compound	space group	case	functional	remark	result	experimental value
C20H12I2N4O4	No. 9	-	rVV10	-	crystallographic density D_x 2.130 g/cc; mean nearest-neighbour (NN) spacing 1.220 angstrom; unit cell dimension a 10.97 angstrom; lattice parameter b 9.783 angstrom; c-axis lattice parameter 18.23 angstrom; lattice parameter β (conventional cell) 93.73 °	-
Al1 C2 W2 Zr1	No. 194	-	r2SCAN meta-GGA	-	crystallographic density D_x 10.79 g/cc; mean nearest-neighbour (NN) spacing 2.269 angstrom; unit cell dimension a 3.083 angstrom; c-axis lattice parameter 19.07 angstrom; mean distance between the zirconium site and the 6 closest atoms 2.297 angstrom	-
Ca1 Pt1 Se3	No. 194	-	r2SCAN meta-GGA	-	crystallographic density D_x 6.218 g/cc; mean nearest-neighbour (NN) spacing 2.676 angstrom; unit cell dimension a 6.645 angstrom; c-axis lattice parameter 6.593 angstrom; mean distance between the selenium site and the 2 closest atoms 2.514 angstrom	-
Ge2 Np1 Ru2	No. 139	-	DFT (PBEsol)	-	crystallographic density D_x 11.29 g/cc; mean nearest-neighbour (NN) spacing 2.575 angstrom; unit cell dimension a 4.182 angstrom; c-axis lattice parameter 9.830 angstrom; mean distance between the ruthenium site and the 4 closest atoms 2.417 angstrom	-
C15 UAl2	-	-	DFT (PBEsol)	-	crystallographic density D_x 8.799 g/cc; mean nearest-neighbour (NN) spacing 2.846 angstrom; unit cell dimension a 7.611 angstrom; mean distance between the aluminum site and the 6 closest atoms 2.691 angstrom	density = 8.1 g/cm³ (293 K), a = 7.795 Å (face-centered cubic, X-ray diffraction)
Sr2SI2	R-3m	-	HSE06+D3	-	crystallographic density D_x 4.079 g/cc; mean nearest-neighbour (NN) spacing 3.140 angstrom; unit cell dimension a 4.476 angstrom; c-axis lattice parameter 32.46 angstrom; mean distance between the sulfur site and the 6 closest atoms 3.079 angstrom	-
Cu4ZnPb	P-1	-	r2SCAN meta-GGA	-	crystallographic density D_x 9.828 g/cc; mean nearest-neighbour (NN) spacing 2.549 angstrom; unit cell dimension a 3.434 angstrom; lattice parameter b 4.564 angstrom; c-axis lattice parameter 6.480 angstrom; mean distance between the lead site and the 12 closest atoms 2.944 angstrom	-
La3 S2 Te2	No. 12	-	r2SCAN meta-GGA	-	crystallographic density D_x 5.229 g/cc; mean nearest-neighbour (NN) spacing 3.017 angstrom; unit cell dimension a 13.95 angstrom; lattice parameter b 4.281 angstrom; c-axis lattice parameter 7.919 angstrom; lattice parameter β (conventional cell) 98.75 °	-
Al1 Hf2 O1	No. 194	-	r2SCAN meta-GGA	-	crystallographic density D_x 10.81 g/cc; mean nearest-neighbour (NN) spacing 2.455 angstrom; unit cell dimension a 3.070 angstrom; c-axis lattice parameter 15.06 angstrom; mean distance between the hafnium site and the 3 closest atoms 2.309 angstrom	-
Hg2 Pb2 Se5 Sn1	No. 160	-	r2SCAN meta-GGA	-	crystallographic density D_x 8.305 g/cc; mean nearest-neighbour (NN) spacing 2.954 angstrom; unit cell dimension a 4.233 angstrom; c-axis lattice parameter 51.39 angstrom; mean distance between the selenium site and the 6 closest atoms 2.986 angstrom	-
F5 Hg2 K1	No. 71	-	r2SCAN meta-GGA	-	crystallographic density D_x 7.182 g/cc; mean nearest-neighbour (NN) spacing 2.346 angstrom; unit cell dimension a 3.539 angstrom; lattice parameter b 5.937 angstrom; c-axis lattice parameter 11.78 angstrom; mean distance between the mercury site and the 7 closest atoms 2.367 angstrom	-
Ge1 I3	No. 148	-	HSE06+D3	-	crystallographic density D_x 4.035 g/cc; mean nearest-neighbour (NN) spacing 2.500 angstrom; unit cell dimension a 7.424 angstrom; c-axis lattice parameter 23.45 angstrom; mean radius of the first coordination shell around the iodine site 2.512 angstrom	-
Heusler-type Mn3Si	-	(001)-plane biaxial strain: +1%	DFT (PBEsol)	doubtful	crystallographic density D_x 7.366 g/cc; mean nearest-neighbour (NN) spacing 2.417 angstrom; shortest Mn–X distance (X in the first shell) 2.417 angstrom; longest Mn–neighbour distance in the first coordination sphere 2.417 angstrom; lattice strain Δd/d_0 of the (001) planes -1.091 %	unstrained Mn3Si (low temperature form, Fm-3m): density = 6.71 g/cm³ (pycnometry)
Ag2 Br3 Cs1	No. 63	-	DFT (PBEsol)	-	crystallographic density D_x 4.936 g/cc; mean nearest-neighbour (NN) spacing 2.824 angstrom; unit cell dimension a 10.45 angstrom; lattice parameter b 13.27 angstrom; c-axis lattice parameter 5.712 angstrom; mean distance between the silver site and the 6 closest atoms 2.756 angstrom	-
Al1 Br4 Hg1	No. 2	-	r²SCAN+D3(BJ)	-	crystallographic density D_x 4.865 g/cc; mean nearest-neighbour (NN) spacing 2.355 angstrom; unit cell dimension a 6.671 angstrom; lattice parameter b 6.747 angstrom; c-axis lattice parameter 9.796 angstrom; mean distance between the aluminum site and the 4 closest atoms 2.312 angstrom	-
AgAlGeS4	P1	-	r2SCAN meta-GGA	-	crystallographic density D_x 3.524 g/cc; mean nearest-neighbour (NN) spacing 2.236 angstrom; unit cell dimension a 6.390 angstrom; lattice parameter b 6.404 angstrom; c-axis lattice parameter 12.63 angstrom	-
As1 Fe1 O4	No. 88	under 6 GPa	r2SCAN meta-GGA	-	crystallographic density D_x 5.657 g/cc; mean nearest-neighbour (NN) spacing 1.755 angstrom; mean distance between the arsenic site and the 8 closest atoms 2.172 angstrom	As1 Fe1 O4 (monoclinic, P21/c) at ambient pressure: density = 4.32 g/cm³ (single crystal, specific gravity)
Hf2 Pd9 Pt3 Sc2	No. 42	-	r2SCAN meta-GGA	-	crystallographic density D_x 13.08 g/cc; mean nearest-neighbour (NN) spacing 2.795 angstrom; unit cell dimension a 7.951 angstrom; lattice parameter b 7.973 angstrom; c-axis lattice parameter 15.94 angstrom	-
ScSe4	P4/mcc	-	r2SCAN meta-GGA	-	crystallographic density D_x 4.943 g/cc; mean nearest-neighbour (NN) spacing 2.489 angstrom; unit cell dimension a 5.799 angstrom; c-axis lattice parameter 7.209 angstrom; mean distance between the selenium site and the 7 closest atoms 2.944 angstrom	-
Co1 Ni8 Pt4	No. 12	-	DFT (PBEsol)	-	crystallographic density D_x 13.99 g/cc; mean nearest-neighbour (NN) spacing 2.530 angstrom; unit cell dimension a 8.141 angstrom; lattice parameter b 3.627 angstrom; c-axis lattice parameter 10.56 angstrom; lattice parameter β (conventional cell) 94.67 °	-
KAcCl4	R-3m	-	HSE06 hybrid DFT	-	crystallographic density D_x 3.500 g/cc; mean nearest-neighbour (NN) spacing 2.992 angstrom	-
Au2 Cd1 Ge1 S3 Se1	No. 8	-	HSE06 hybrid DFT	-	crystallographic density D_x 6.476 g/cc; mean nearest-neighbour (NN) spacing 2.324 angstrom; unit cell dimension a 8.220 angstrom; lattice parameter b 7.952 angstrom; c-axis lattice parameter 7.126 angstrom; lattice parameter β (conventional cell) 123.9 °	-
Cu2 Ta1 Ti4 W2	No. 12	-	r2SCAN meta-GGA	-	crystallographic density D_x 10.30 g/cc; mean nearest-neighbour (NN) spacing 2.651 angstrom; unit cell dimension a 13.09 angstrom; lattice parameter b 4.283 angstrom; c-axis lattice parameter 5.393 angstrom; lattice parameter β (conventional cell) 112.3 °	-
Np1 S1	No. 225	(001)-plane biaxial strain: +0.8%	DFT (PBEsol)	-	crystallographic density D_x 11.20 g/cc; mean nearest-neighbour (NN) spacing 2.697 angstrom; shortest S–X distance (X in the first shell) 2.697 angstrom; longest S–neighbour distance in the first coordination sphere 2.719 angstrom; lattice strain Δd/d_0 of the (001) planes -0.030 %	-
Ge1 Hf1	No. 62	-	DFT (PBEsol)	-	crystallographic density D_x 11.71 g/cc; mean nearest-neighbour (NN) spacing 2.665 angstrom; unit cell dimension a 6.899 angstrom; lattice parameter b 3.900 angstrom; c-axis lattice parameter 5.296 angstrom; mean distance between the germanium site and the 9 closest atoms 2.751 angstrom	a = 7.066 Å (polycrystal, powder X-ray diffraction, on the paper's own axes)
Bi2 Cs3 Na3	No. 156	-	HSE06 hybrid DFT	-	crystallographic density D_x 3.974 g/cc; mean nearest-neighbour (NN) spacing 3.503 angstrom; unit cell dimension a 5.697 angstrom; c-axis lattice parameter 13.16 angstrom; mean radius of the first coordination shell around the sodium site 3.754 angstrom	-
In2Ga3As2P3	Imm2	-	r2SCAN meta-GGA	-	crystallographic density D_x 4.854 g/cc; mean nearest-neighbour (NN) spacing 2.442 angstrom; unit cell dimension a 4.029 angstrom; lattice parameter b 4.029 angstrom; c-axis lattice parameter 28.73 angstrom; mean distance between the phosphorus site and the 4 closest atoms 2.445 angstrom	-
Fe1 Hg1 La2 O6	No. 148	-	r2SCAN meta-GGA	-	crystallographic density D_x 7.737 g/cc; mean nearest-neighbour (NN) spacing 2.065 angstrom; unit cell dimension a 5.897 angstrom; c-axis lattice parameter 13.47 angstrom; mean distance between the mercury site and the 6 closest atoms 2.312 angstrom	-
Nb1 O8 Ti2 Zr1	No. 89	-	r2SCAN meta-GGA	-	crystallographic density D_x 5.440 g/cc; mean nearest-neighbour (NN) spacing 1.921 angstrom; unit cell dimension a 5.069 angstrom; c-axis lattice parameter 4.845 angstrom; mean distance between the niobium site and the 8 closest atoms 2.169 angstrom	-
Cl4 O1 Tl1 W1	No. 12	-	r²SCAN+rVV10	doubtful: the cells may be in different spin or electronic states, so their differences needn't come from the stated change	crystallographic density D_x 5.686 g/cc; mean nearest-neighbour (NN) spacing 2.345 angstrom; unit cell dimension a 11.99 angstrom; lattice parameter b 3.788 angstrom; c-axis lattice parameter 7.436 angstrom; lattice parameter β (conventional cell) 109.2 °	-
Ga13 P2	No. 166	-	r2SCAN meta-GGA	-	crystallographic density D_x 4.694 g/cc; mean nearest-neighbour (NN) spacing 2.362 angstrom; unit cell dimension a 8.089 angstrom; c-axis lattice parameter 18.14 angstrom; mean radius of the first coordination shell around the gallium site 2.578 angstrom	-
Mn3Ru3Pt2Ni2	P4mm	-	DFT (PBEsol)	not the ground state	crystallographic density D_x 12.61 g/cc; mean nearest-neighbour (NN) spacing 2.568 angstrom; unit cell dimension a 2.676 angstrom; c-axis lattice parameter 17.93 angstrom; mean radius of the first coordination shell around the ruthenium site 2.681 angstrom	-